Computed values

stannite Cu2CdSnSe4 in I-42m, Mn substituting for Cu, 10% Mn
functional: DFT-HSE06
remark: doubtful: the moment doesn't fit the electron count, so bands are partly filled on this k-mesh
computed widest gap near the Fermi level: 0.485 eV
computed gap between filled and empty levels: 0.000 eV
net spin moment of the cell: 4.75 μB
largest spin moment on one atom: 4.454 μB
measured: undoped Cu2CdSnSe4 (I-42m): band gap 0.89 eV

LaCu₂BiO₂Se₂ in P4mm
functional: DFT-HSE06
computed widest gap near the Fermi level: 1.031 eV
computed gap between filled and empty levels: 1.031 eV

Y3ScO6 in Cmc21
functional: DFT-HSE06
computed widest gap near the Fermi level: 5.405 eV
computed gap between filled and empty levels: 5.405 eV

stannite copper cadmium germanium selenide in I4̄2m
functional: DFT-r2SCAN
computed widest gap near the Fermi level: 0.241 eV
computed gap between filled and empty levels: 0.155 eV
measured: band gap 1.2 eV (α, stannite type)

Ga₉TeSe₅S₃ in P31m, middle impurity pair
functional: B1WC
computed widest gap near the Fermi level: 1.693 eV
computed gap between filled and empty levels: 1.693 eV

AgCu₂SbS₄ in I4̄2m
functional: DFT-r2SCAN
computed widest gap near the Fermi level: 0.797 eV

NaGeCl₃ in R3c, neutral vacant Na site, 30-atom supercell
functional: DFT-HSE06
computed widest gap near the Fermi level: 3.639 eV
computed gap between filled and empty levels: 0.000 eV

Li₂LaBiSe₄ in P2/m, P-for-Se substitution (next to 2 Bi, 1 La and 3 Li), site fraction 1/16
functional: DFT-r2SCAN
computed widest gap near the Fermi level: 1.653 eV
computed gap between filled and empty levels: 0.000 eV

Y2InAlN4 in Pm, neutral In vacancy, 32-atom cell
functional: optB86b-vdW
computed widest gap near the Fermi level: 0.875 eV
computed gap between filled and empty levels: 0.158 eV

indium(II) sulfide in Pnnm, Si-for-S substitution, site fraction 1/16
functional: DFT-HSE06
computed widest gap near the Fermi level: 2.022 eV
computed gap between filled and empty levels: 2.022 eV
measured: undoped InS (β, orthorhombic, Pnnm): band gap 2.07 eV (indirect)

In₃Se₂S in C2/m, neutral Se-on-S antisite, 36-atom supercell
functional: rVV10
computed widest gap near the Fermi level: 0.734 eV
computed gap between filled and empty levels: 0.734 eV

Y₃CuGeS₇ in P6₃, P-for-S substitution (site 3 of 3), site fraction 1/14
functional: r2SCAN+D3(BJ)-ATM
computed widest gap near the Fermi level: 1.384 eV
computed gap between filled and empty levels: 0.264 eV
measured: undoped Y3CuGeS7 (hexagonal, P63): band gap 2.12 eV (approximate value)

rock-salt CaO in Fm-3m, Bi substituting for Ca, 1 in 16
functional: DD-r2SCANH
computed widest gap near the Fermi level: 4.290 eV
computed gap between filled and empty levels: 0.000 eV
net spin moment of the cell: 1 μB
largest spin moment on one atom: 0.344 μB
measured: undoped CaO (Fm-3m): band gap 6.9 eV (direct, from optical data)

MnAs2F12, neutral F vacancy (site 2 of 6) in a sheet, 45-atom cell
functional: DFT-r2SCAN
computed widest gap near the Fermi level: 1.841 eV
computed gap between filled and empty levels: 0.296 eV

CdZn₂STe₂ in I4̄m2, neutral Cd-on-Zn antisite, 30-atom supercell
functional: r2SCAN+D3(BJ)-ATM
computed widest gap near the Fermi level: 1.279 eV
computed gap between filled and empty levels: 1.279 eV

alpha-vanadia in Pmmn, Zn-for-vanadium substitution, site fraction 1/8
functional: DFT-HSE06
computed widest gap near the Fermi level: 1.165 eV
computed gap between filled and empty levels: 0.497 eV
net spin moment of the cell: 3 μB
largest spin moment on one atom: 1.514 μB
measured: undoped V2O5 (Pmmn): band gap 2.2 eV